Calculated properties

Ti2CuSb3 in P-4m2, #115
functional: r2SCAN
volume: 19.8 Å³ per atom
experimental value: volume = 22.18 Å³/atom (diffraction)

Mg5PbS6 in P3m1, #156
functional: HSE06
theoretical lowest direct bandgap: 2.408 eV

LuMg3Te4 in Cmmm, #65
functional: HSE06
theoretical E_g: 0.00 eV

Nb3V3Ge2Si in P-62m, #189
functional: SevenNet-0 (machine-learned potential)
remark: without LO-TO splitting
highest optical phonon frequency at Γ: 421 cm-1

Al3NAs2 in P-3m1, #164
functional: rVV10
formation energy from the elements: -0.12 eV per atom

MnSi6 in Cmcm, on the lattice of MnAl6
functional: optB86b-vdW
density of states within about 0.4 eV of the Fermi energy: 0.604 states/eV per atom
spin polarisation near the Fermi level: 0.63 %
largest atomic spin magnetic moment: 1.349 μ_B

Ru3UB2 in P6/mmm, #191
functional: r2SCAN
formation energy from the elements: -0.53 eV per atom

HgCaKSb in P-43m, #215
functional: PET-OMat-S+D3(BJ) (machine-learned potential)
min. optical phonon freq. at Γ (imag. as negative): 31.23 cm-1

CuRuF6 in P-31c, #163, in the unit cell of RuAgF6
functional: r2SCAN
largest atomic spin magnetic moment: 1.660 μ_B

Ga3AlBP5 in R3m
functional: HSE06
theoretical E_g: 1.51 eV

Y4C3 in I-43d, #220, at 1.5 GPa
functional: r2SCAN
effective mass of electrons: 0.21 mₑ

Zn2CdMgS4 in R3m, #160, (0001) biaxial strain, ε = +1.5%
functional: HSE06
theoretical lowest direct bandgap: 2.788 eV

CuPt in Cmmm, #65
functional: PET-OMat-S (machine-learned potential)
ΔE (vs. Pmmn phase): -9.38 meV/atom

NbTaCaBaO6 in F-43m, #216, uniaxially strained by +3% along [001]
functional: MACE-MPA-0 (machine-learned potential)
volume: 13.9 Å³ per atom

NiPtZr2Ge2 in R3m, #160
functional: r2SCAN
volumetric mass density: 8.841 g cm⁻³
mean nearest-neighbour (NN) spacing: 2.560 Å
lattice constant a: 4.258 Å
unit cell dimension c: 20.87 Å
mean first-shell distance at the Zr site: 2.763 Å

In5Ti3 in Pmmm, #47
functional: LDA
density of states within about 0.2 eV of the Fermi energy: 0.624 states/eV per atom

BiOF in R-3m, #166
functional: PBEsol
volume: 15.3 Å³ per atom
experimental value: BiOF (P4/nmm): volume = 14.66 Å³/atom (diffraction)

TiMoAs2 in Pmc21, -2% uniaxial strain along [001]
functional: PET-OMat-S (machine-learned potential)
volume: 16.7 Å³ per atom

Sn2TiBaO6 in P4mm, #99
functional: PBEsol+U
theoretical lowest direct bandgap: 2.491 eV

CaNi2AlGa in I-4m2
functional: MACE-MPA-0 (machine-learned potential)
volume: 16.9 Å³ per atom

VZrTiTe6 in Cm, #8
functional: r2SCAN+rVV10
density of states within about 0.2 eV of the Fermi energy: 0.366 states/eV per atom
spin polarisation near the Fermi level: 42.84 %
largest atomic spin magnetic moment: 1.904 μ_B

Co2NiCuAl4 in Amm2
functional: PBEsol
remark: without LO-TO splitting
highest optical phonon frequency at Γ: 382 cm-1

AlTa2Hf3C2 in P3m1, #156
functional: PET-OMat-S (machine-learned potential)
remark: doubtful: the cell is unstable against strain in DFT
incompressibility: 147 GPa

Ti4Mn3Fe in P4/mmm, +3% biaxial strain in the (100) plane, other dimensions held
functional: PBEsol
density of states within about 0.2 eV of the Fermi energy: 1.005 states/eV per atom
strain-induced change in total energy: 30.76 meV/atom
average in-plane normal stress (+ tensile, − compressive): 12.51 GPa